Simulation summary

| Compound | Symmetry | Case | Method | E_form [eV atom⁻¹] | experiment |
|---|---|---|---|---|---|
| cesium sodium gold telluride (CsNa2AuTe2) | #139 | - | r2SCAN meta-GGA | -0.96 | - |
| lithium iron oxide (LiFe5O8) | #74 | - | r2SCAN+U | -1.76 | - |
| Rb2K2O(O2) | #65 | - | r2SCAN+rVV10 | -1.12 | - |
| YBO3 | Cm | no spin | r2SCAN meta-GGA | -3.29 | - |
| SbAsO4 | #11 | - | HSE06 hybrid DFT | -1.28 | - |
| hafnium titanium boride (Hf2TiB6) | #194 | - | r2SCAN meta-GGA | -1.06 | - |
| Na2SiO3 | #36 | - | r2SCAN+rVV10 | -2.58 | formation enthalpy -1600 kJ/mol (298 K, Kubaschewski's thermochemical tables) |
| LiClO4 | #216 | - | DFT (PBE) | -0.33 | LiClO4 (Pnma): formation enthalpy -380.7 kJ/mol (298 K) |
| zirconium copper boride (ZrCuB) | #47 | - | r2SCAN meta-GGA | -0.58 | - |
| quadruple perovskite CaCu3Fe4O12 | #204 | - | r2SCAN meta-GGA | -1.46 | - |
| lanthanum rhodium boride (LaRh2B3) | #191 | - | r2SCAN meta-GGA | -0.02 | - |
| uranium osmium silicide (UOs2Si2) | #139 | - | DFT (PBE) | -0.52 | - |
| lithium chromium oxide (Li2CrO3) | #11 | - | r2SCAN+U | -2.24 | - |
| ilmenite-type LiTaO3 | #148 | - | r2SCAN meta-GGA | -2.89 | LiTaO3 (rhombohedral, R3c): formation enthalpy -1416 kJ/mol (powder, 298 K, oxide melt solution calorimetry with thermochemical cycle) |
| uranium rhodium boride (URh3B2) | #191 | - | DFT (PBE) | -0.53 | - |
| barium thorium molybdenum oxide (Ba2ThMoO6) | #87 | - | r2SCAN meta-GGA | -3.07 | - |
| magnesium sulfide (Mg4S9) | #1 | - | r2SCAN meta-GGA | -0.88 | - |
| scandium hydride (Sc2H) | #224 | - | DFT (PBE) | -0.29 | - |
| RbHSe·H2O | #36 | - | r2SCAN+rVV10 | -0.93 | - |
| gallium tin chloride (GaSn2Cl5) | #140 | - | r2SCAN+rVV10 | -1.09 | - |
| rubidium copper bromide (RbCu3Br4) | #3 | - | r2SCAN meta-GGA | -0.76 | - |
| Cs2LaNpO6 | Fm-3m | - | r2SCAN meta-GGA | -2.80 | - |
| alpha-PbO2 | #60 | - | r2SCAN+rVV10 | -1.03 | formation enthalpy -63.2 kcal/mol, or -0.914 eV/atom (α, 298 K) |
| lithium manganese oxide (Li5Mn4O10) | #1 | - | r2SCAN+U | -2.11 | - |
| Cs4SbCl | #123 | - | r2SCAN+rVV10 | -1.08 | - |
| ordered Ba0.5Sr0.5I2 | #174 | - | r2SCAN+rVV10 | -2.01 | - |
| CaNiPb | Pnma | - | r2SCAN meta-GGA | -0.34 | - |
| Ti3Cu | Pm-3n | - | DFT (PBE) | -0.07 | - |
| MnPO4·6H2O | #1 | - | r2SCAN+U+rVV10 | -1.37 | - |
| lead lutetium silver fluoride (PbLuAgF6) | #44 | - | PBE0 | -2.92 | - |
| MoF | I4/mmm | - | r2SCAN+U | -0.84 | - |
| Eu3Y3O2N4 | #123 | - | r2SCAN meta-GGA | -2.19 | - |